First-principles data

Compound, Space group, Case, Theory, Remark, Theoretical electronic band gap [eV], expt.
CsYCdSe3, Cmcm, +2% biaxial strain in the (010) plane, HSE06@PBE, -, 2.9, "CsYCdSe3 (Cmcm): optical gap = 2.54 eV (for light along the 11.1 Å axis, at an unstated temperature, by optical absorption, on a single crystal)"
HfSi₂Ge₃, Cm, -, HSEsol, -, 0.0, -
Mg3CdO4, Pm-3m, -1.5% biaxial strain in the (111) plane, hybrid DFT (HSE06), -, 2.7, -
aluminum gallium oxide AlGaO₃, R3c, -, GW (G0W0@PBE), -, 6.2, "AlGaO3 (alloy, R-3c): band gap = 6.45 eV (film, XPS energy-loss onset)"
Hf2S3Se, -, sheet, DFT (PBE), -, 0.9, -
Ag4AuCuSn2, Amm2, -, DFT (PBEsol), -, 0.0, -
chalcopyrite silver gallium disulfide, -, under 2 GPa pressure, DFT-LDA, -, 1.2, "AgGaS2 (chalcopyrite, I-42d) at ambient pressure: band gap = 2.7 eV (298 K)"
cadmium tin oxide CdSnO₂, P4mm, lattice fixed to that of ZnSnO₂, PBE0@PBE, -, 1.7, -
wurtzite CdTe, P63mc, -, MS2, -, 0.9, "CdTe (wurtzite, P63mc): band gap = 1.53 eV (nanostructure, micro-photoluminescence)"
ordered MoSe₁.₅Te₀.₅, P3m1, (0001)-plane biaxial strain: -0.5%, PBE0@PBE, -, 1.7, "MoSe1.5Te0.5 (alloy, P63/mmc): optical gap = 1.42 eV (1 layer, photoluminescence peak)"
MnBi2Se4, C2/m, -1% biaxial strain in the (001) plane, DFT (PBE), -, 0.3, -
gallium monoselenide (GaSe), -, two-dimensional (2D) nanosheet, hybrid DFT (HSE06), -, 2.6, -
cristobalite-type BPO4, I-4, "+2.25% biaxial strain in the (001) plane, other dimensions held", HSE06@PBE, -, 9.4, -
strontium calcium manganese oxide SrCaMn₂O₅, Pmmm, -, WC, -, 0.0, -
HfSi₃C₄, P3m1, -, DFT (r2SCAN), -, 1.2, -
ZrHfGeSiO₈, I-4, under uniaxial strain of -1.6% in the [001] direction, revPBE, -, 4.3, -
ordered TaAs₁.₅P₀.₅, Cm, under uniaxial strain of +2% in the [001] direction, DFT (r2SCAN), -, 0.0, -
Al₂GaBN₄, Pmm2, -, HSE06@PBE, -, 2.9, -
Al₂BN₃, -, two-dimensional (2D) nanosheet, HSE06@PBE, -, 4.4, -
tellurium-I, -, (10-10)-plane biaxial strain: +1.5%, MS2, doubtful: the gap is so narrow that the bands may be crossed or inverted, 0.0, unstrained Te (P3121): band gap = 0.33 eV (0 K)
Al3B5As8, Pm, -, revTPSS, -, 0.0, -
rammelsbergite (NiAs2), Pnnm, -0.8% biaxial strain in the (001) plane, WC, -, 0.0, "unstrained NiAs2 (β, rammelsbergite, marcasite type, Pnnm): band gap = 0.05 eV (ceramic, thermal gap, approximate, from data at 400-500 K, resistivity vs temperature)"
hafnium(IV) silicate (HfSiO₄), Cmmm, (001)-plane biaxial strain: +1.2%, DFT (r2SCAN), -, 2.3, unstrained HfSiO4 (amorphous): band gap = 6.0 eV
Ca2LaCP, P4mm, +0.75% biaxial strain in the (001) plane, DFT (r2SCAN), doubtful: the gap is so narrow that the bands may be crossed or inverted, 0.0, -
In3Ga3WO12, R3, -, hybrid DFT (HSE06), -, 3.5, -
yttrium gallium nitride YGaN₂, R-3m, -, optB88-vdW, -, 1.7, -
indium gallium scandium sulfide In₂GaSc₃S₉, -, two-dimensional (2D) nanosheet, HSEsol, -, 2.7, -
ordered Sc₀.₅In₀.₅N, R-3m, (0001)-plane biaxial strain: -3.6%, GW (G0W0@PBE), -, 2.7, -
Ge3Sn2C3, P3m1, at 6 GPa, rev-vdW-DF2, -, 0.0, -
scandium lead carbide Sc₃PbC, Pm-3m, (001)-plane biaxial strain: +1.5%, PW91, -, 0.0, -
rubidium iron telluride RbFeTe₂, C2/c, lattice fixed to that of KFeTe₂, hybrid DFT (HSE06), -, 1.2, -
2H-copper(I) gallium oxide, P6₃/mmc, (0001)-plane biaxial strain: -1.5%, HSEsol, -, 2.2, "unstrained CuGaO2 (phase not stated): optical gap = 3.6 eV (direct absorption edge, at F and L points)"